Calculated properties

Mg2LaGe2 (I4/mmm); r²SCAN; elastic constant C11: 129 GPa; elastic constant C12: 31.8 GPa; elastic constant C13: 38.6 GPa; elastic constant C33: 103 GPa; elastic constant C44: 32.7 GPa; elastic constant C66: 50.0 GPa
Rh3Dy2Si5 (C2/c); r²SCAN; ρ × λ (worst axis): 44.1 ×10⁻¹⁶ Ω m²
Sn3PtLa (Cmmm); r²SCAN; average net Bader charge per La atom: 1.53 e; average net Bader charge per Pt atom: -1.42 e; average net Bader charge per Sn atom: -0.03 e
TiAl2Sr3O9 (P-3m1); r²SCAN; ρ × λ (worst axis): 36.8 ×10⁻¹⁶ Ω m²; transport spin polarization: -98 %
PaMn2YO8 (C2); r²SCAN+U shifted to the HSE06 gap; index of refraction along b at a wavelength of 589 nm: 2.42; refractive index n for 589 nm light polarised at 63° to the c axis: 2.46; refractive index at 589 nm in a direction 27° from the a axis: 2.61
CaAuIn (P-6m2); r²SCAN; ρ × λ (worst axis): 14.9 ×10⁻¹⁶ Ω m²
CsCl-type cesium fluoride (Pm-3m); r²SCAN; n(Cs 5p) per atom summed over filled states: 5.9; centre of gravity of the occupied Cs 5p states with respect to the top of the valence band: -5.60 eV; n(F 2p) per atom summed over filled states: 5.9; centre of gravity of the occupied F 2p states with respect to the top of the valence band: -0.33 eV
Cr3Ni (Cmmm); r²SCAN; n(Cr 3d) per atom summed over filled states: 5.1; occupied Cr 3d band centre relative to EF: -2.44 eV; n(Ni 3d) per atom summed over filled states: 8.8; occupied Ni 3d band centre relative to EF: -2.01 eV
Pt3Ca4Ge (Pmm2); r²SCAN; L*: 74; color coordinate a*: 1; b*: -1; C* (CIELAB color): 2
Y6P5S (C2/m); r²SCAN; Y 4d partial density of states at the Fermi level per eV per Y atom: 0.25; P 3p partial density of states at the Fermi level per eV per P atom: 0.055; S 3p partial density of states at the Fermi level per eV per S atom: 0.036
IrMo (P4/mmm); r²SCAN; plasma frequency ωp: 7.57 eV; root mean square (RMS) electron velocity on the Fermi surface: 8.49 ×10⁵ m/s; product of resistivity and mean free path: 7.57 ×10⁻¹⁶ Ω m²; minimum unscreened plasma frequency: 7.06 eV; max. plasma freq.: 7.81 eV; product of resistivity and electron mean free path along the most favourable axis: 7.03 ×10⁻¹⁶ Ω m²
IrSc2BiO8 (Cmmm); HSE06; magnitude of the largest Ir magnetic moment within atomic spheres: 0.88 μB; magnitude of the largest O magnetic moment within atomic spheres: 0.19 μB
W2AgEuO8 (C2/m); r²SCAN; dNN(W–O): 1.77 Å; dNN(Eu–O): 2.34 Å; dNN(Ag–O): 2.37 Å
C11H13ClN2O5S (P-1); r²SCAN+rVV10; average net Bader charge per C atom: 0.17 e; average net Bader charge per H atom: 0.08 e; average net Bader charge per O atom: -0.97 e; average net Bader charge per N atom: -0.48 e; average net Bader charge per S atom: 3.17 e; average net Bader charge per Cl atom: -0.31 e
magnesium tungstate (C2/c); r²SCAN+rVV10; E_coh with spin-orbit coupling: 6.15 eV/atom
FrYC2O6 (C2/c); r²SCAN shifted to the HSE06 gap; refractive index n for 589 nm light polarised at 21° to the c axis: 1.66; index of refraction along b at a wavelength of 589 nm: 1.71; refractive index at 589 nm in a direction 42° from the a axis: 1.75
CrYCl6 (C2); r²SCAN+U+rVV10 shifted to the HSE06 gap; index of refraction at 589 nm for light polarized perpendicular to the ab-plane: 1.85; index of refraction for a-polarized light (589 nm): 1.89; index of refraction along b at a wavelength of 589 nm: 1.89
CuK2Br3 (Pnma); HSE06; calculated energy band gap: 3.73 eV
PuCsBr5 (P-1); HSE06; calculated minimum vertical gap between the valence and conduction bands: 1.97 eV
CsKIn2I8 (R-3); HSE06; calculated minimum vertical gap between the valence and conduction bands: 3.47 eV; calculated band gap with SOC: 3.14 eV; calculated direct band gap with SOC: 3.14 eV
CoMn3As4 (P2/m); r²SCAN; magnetic polarization J: 1.04 T; DOS spin polarization at EF: 33 %
Cu3Pb3Sr3O8Cl (Pm); r²SCAN+U+rVV10; Vzz at the Cl nucleus: 0.38 ×10²¹ V/m²; EFG asymmetry parameter η at the Cl site: 0.91; magnitude of CQ(Cl): 0.751 MHz; position of the highest-frequency peak in the chlorine NQR spectrum: 0.424 MHz
Ga2RuLa6 (P-62m); r²SCAN; E_form: -0.41 eV/atom
CuTiSc2 (P4/mmm); r²SCAN; interband contribution to ε2 at 0.5 eV: 56; interband contribution to ε2 at 0.75 eV: 31; interband contribution to ε2 at 1 eV: 39; interband contribution to ε2 at 1.25 eV: 38; interband contribution to ε2 at 1.5 eV: 22; interband contribution to ε2 at 2 eV: 18
AlFeIr2 (P4/mmm); r²SCAN; plasma frequency ωp: 4.85 eV; root mean square (RMS) electron velocity on the Fermi surface: 6.78 ×10⁵ m/s; product of resistivity and mean free path: 16.6 ×10⁻¹⁶ Ω m²; minimum unscreened plasma frequency: 3.78 eV; max. plasma freq.: 5.30 eV; product of resistivity and electron mean free path along the most favourable axis: 13.4 ×10⁻¹⁶ Ω m²
quadruple perovskite Mn7LaO12 (C2/m); HSE06; magnitude of the largest Mn magnetic moment within atomic spheres: 3.46 μB [measured: ordered moment 3.86 μB (for Mn, the largest, on the A-site manganese, at 1.5 K, by neutron diffraction, on a powder)]
Zr3Hf (P63/mmc); r²SCAN; n(Hf 5d) per atom summed over filled states: 2.9; occupied Hf 5d band centre relative to EF: -1.62 eV; n(Zr 4d) per atom summed over filled states: 3.1; occupied Zr 4d band centre relative to EF: -1.61 eV
Ti5Ga2As2 (Cmce); r²SCAN; DOS at the Fermi level: 0.61 per eV per atom
In2Ag3Ba2 (Cmcm); r²SCAN; elastic constant C44: 14.7 GPa; elastic constant C55: 30.1 GPa; elastic constant C66: 9.1 GPa
Ni2YCa (Amm2); r²SCAN (remark: metallic, and in good metals electrons carry most of the heat); Pugh's ratio B/G: 2.12; vl: 4.31 km/s; transverse sound velocity: 2.32 km/s; Debye sound velocity vD: 2.59 km/s; θD: 280 K; glass limit of κ_lat: 0.66 W/mK
Ti3Ru2Zn (P4/mmm); r²SCAN; DOS at the Fermi level: 0.19 per eV per atom
Zn4PdLa (Pmma); r²SCAN; ρ × λ (worst axis): 18.3 ×10⁻¹⁶ Ω m²